HfSnSi2O8 [P2, #3] by MACE-MPA-0+D3(BJ) (machine-learned potential) -> lowest zone-center optical phonon frequency (negative if imaginary) 107.8 cm-1
BaCu3Ga4 [P4/mmm, #123] by PET-OMat-S (machine-learned potential) -> lowest zone-center optical phonon frequency (negative if imaginary) 66.58 cm-1
InGaAlAs3 [P3m1, #156] by GFN1-xTB (tight binding) -> lowest zone-center optical phonon frequency (negative if imaginary) 13.74 cm-1
TaSbO5 [Pm, #6], +3.6% [010] uniaxial strain by GGA-PBE -> lowest zone-center optical phonon frequency (negative if imaginary) -215.4 cm-1
2H-SiC [P63mc, #186], +2.4% (10-10) biaxial strain by GFN1-xTB (tight binding) -> lowest zone-center optical phonon frequency (negative if imaginary) 236.6 cm-1
TiTaC2 [Pmmn, #59], +2.4% [100] uniaxial strain by r2SCAN meta-GGA -> lowest zone-center optical phonon frequency (negative if imaginary) 115.1 cm-1
LaFeCrO4 [R3m, #160] by PET-OMat-S (machine-learned potential) -> lowest zone-center optical phonon frequency (negative if imaginary) 93.59 cm-1
K2NiF4-type Ba2SnO4 by GGA-PBEsol -> lowest zone-center optical phonon frequency (negative if imaginary) 90.01 cm-1
ordered PbTe0.5S0.5 [P4/mmm, #123] by PET-OMAD-S (machine-learned potential) -> lowest zone-center optical phonon frequency (negative if imaginary) -74.85 cm-1
B11 ZrAg [P4/nmm, #129], -1.5% (100) biaxial strain by DFT-LDA -> lowest zone-center optical phonon frequency (negative if imaginary) 132.0 cm-1
trigonal Te [P3121, #152] by GGA-PBE -> lowest zone-center optical phonon frequency (negative if imaginary) 81.36 cm-1
BiOBr [Pnma], +1.5% biaxial strain in the (001) plane by GGA-PBEsol -> lowest zone-center optical phonon frequency (negative if imaginary) 35.08 cm-1, direction-averaged optical dielectric constant 6.629, long-wavelength refractive index n∞ averaged over polarisation directions 2.575 [experiment: BiOBr (layered BiOBr, P4/nmm): refractive index 2.2 (nanostructure, at 1550 nm, in the basal plane, spectral ellipsometry)]